Calculated properties

crystal & symmetry & case & theory & remark & result & experimental value \\
\hline
monoclinic NiP2 & C2/c, #15 & - & OFR2 & - & length of lattice vector a 6.419 Å; unit-cell edge length b 5.575 Å; lattice parameter c 5.587 Å; beta 119.48 ° & a = 6.374, b = 5.616, c = 5.629 Å (single crystal, 100 K, single-crystal X-ray diffraction, on the paper's own axes) \\
Ca2Fe2O5 (calcium iron oxide) & Pnma, #62 & - & BLYP & - & spin moment per Fe atom 3.50 μ_B & ordered moment = 4.5 μB (for Fe, 4.2 K) \\
NaMgF3 & Pnma & - & optB88-vdW & - & isotropic shear modulus 43.9 GPa; E (polycrystalline average) 110 GPa; effective isotropic Poisson ratio 0.249; second-order elastic constant C11 140 GPa; second-order elastic constant C12 42.0 GPa; second-order elastic constant C13 51.1 GPa & shear modulus = 46.7 GPa (orthorhombic perovskite, single crystal, 298 K, isotropic average) \\
spinel Co3O4 & - & - & r2SCAN & - & compression modulus 230 GPa & bulk modulus = 190.5 GPa (polycrystal, 295 K, resonant ultrasound spectroscopy) \\
trigonal Se & P3221, #154 & - & revPBE & it relaxed far from the starting structure & total (electronic + ionic) dielectric constant 3.1 & static permittivity = 8.5 (trigonal) \\
NaSmP2S6 & P21/c & - & LAK & - & formation energy per atom -1.10 eV per atom & - \\
Hf3Ge2 (hafnium germanide) & P4/mbm, #127 & - & BEEF-vdW & - & length of lattice vector a 7.165 Å; lattice parameter c 3.703 Å & a = 7.06, c = 3.72 Å (U3Si2 type) \\
CsBiGeS4 & P21/c, #14 & - & r²SCAN+rVV10 & - & atomisation energy per atom 3.61 eV per atom & - \\
α-Al & - & - & PBE0 & - & θD 460 K & Debye temperature = 395 K (approximate value) \\
BaMn2As2 (barium manganese arsenide) & I4/mmm, #139 & - & RPBE & - & spin moment per Mn atom 3.59 μ_B & ordered moment = 3.88 μB (tetragonal ThCr2Si2-type, for Mn, 10 K, neutron powder diffraction) \\
cubic perovskite RbMnF3 & - & - & r²SCAN0 & - & calculated energy gap 6.82 eV & - \\
hexagonal Sc3In & - & - & optB86b-vdW & - & volume 22.6 Å³/atom & volume = 23.13 Å³/atom (diffraction) \\
Cs2Hg6S7 (cesium mercury sulfide) & P42nm, #102 & - & r²SCANh & - & calculated direct gap Eg^dir 1.45 eV & band gap = 1.64 eV (direct) \\
Gd-Pd compound GdPd & Cmcm, #63 & - & BLYP & in its own antiferromagnetic order & net magnetic moment μ 0.00 μB/atom & - \\
tetragonal CsAuCl3 perovskite & - & on the r2SCAN+rVV10 structure & r²SCANh & - & calculated energy gap 0.94 eV & - \\
A15 Cr3Ir & - & - & SCAN & in its own antiferromagnetic order & net magnetic moment μ 0.00 μB/atom & - \\
stibnite Sb2S3 & Pnma, #62 & - & optB86b-vdW & - & volume 24.3 Å³/atom & volume = 24.33 Å³/atom (225 K, diffraction) \\
SrIn2O4 & Pnma & - & optB86b-vdW & - & volume 13.4 Å³/atom & volume = 13.10 Å³/atom (diffraction) \\
rutile-type NiF2 & - & - & HSEsol & - & formation energy per atom -2.44 eV per atom & formation enthalpy = -651.4 kJ/mol (298 K) \\
TiOCl & Pmmn, #59 & - & optB88-vdW & - & volume 16.3 Å³/atom & volume = 17.14 Å³/atom (diffraction) \\
AlB2-type TaB2 & - & - & optB88-vdW & - & second-order elastic constant C33 416 GPa; second-order elastic constant C44 195 GPa; second-order elastic constant C66 220 GPa & - \\
TmFeO3 (thulium iron oxide) & Pnma, #62 & - & r²SCAN+D3 & in its own antiferromagnetic order; 4f moments left out & net magnetic moment μ 0.00 μB/atom & - \\
L21 Ni2MnIn & - & - & BLYP & - & spin moment per Ni atom 0.33 μ_B; spin moment per Mn atom 3.58 μ_B & ordered moment = 0.2 μB (for Ni, 50 K, neutron powder diffraction), ordered moment = 3.7 μB (for Mn, 15 K, XMCD) \\
Na2B8O13 & P21/c, #14 & - & r2SCAN & - & formation energy per atom -2.57 eV per atom & formation enthalpy = -5902.8 kJ/mol (298 K) \\